Computed values

Calculations on Np3Pd2BiAs2 in R-3m with PBE yield a largest atomic moment of 3.76 μB, a magnetisation of 0.74 T, a size of the spin polarisation at Fermi level of 100 % and a lead of parallel spins over the best other order of 18 meV per magnetic atom.
Calculations on BiAu3S3 in R3c with r2SCAN with spin-orbit coupling yield a spin splitting at the valence edge in r2SCAN of 30 meV, a Rashba coefficient of the valence edge in r2SCAN of 0.41 eV Å, a share of the valence edge's spins on one axis in r2SCAN of 50 %, an overall share of the valence edge's spins on one axis in r2SCAN of 50 % and a spin splitting at the conduction edge in r2SCAN of 333 meV.
With r2SCAN+U, we obtain for AlMoO₄ in P1̄, triclinic a largest atomic moment of 0.50 μB, a magnetisation of 0.00 T and a lead of parallel spins over the best other order of -6 meV per magnetic atom.
With r²SCAN, we obtain for CsCuHfS3 in Cmcm a calculated band gap of 1.00 eV. As measured, CsCuHfS3 (Cmcm) has a band gap of 1.7 eV (powder, diffuse reflectance).